Calculated properties

[DFT-r2SCAN] YCuSn in No. 216: volume = 22 Å3/atom
[DFT-r2SCAN] SmThGe2 in No. 63: volume = 26 Å3/atom
[DFT-r2SCAN] Y2AgGaO5 in No. 157: volume = 14 Å3/atom
[r2SCAN+rVV10] ZnSe in Pbam: volume = 23 Å3/atom; vs experimental value: ZnSe (F-43m): volume = 22.76 Å³/atom (diffraction)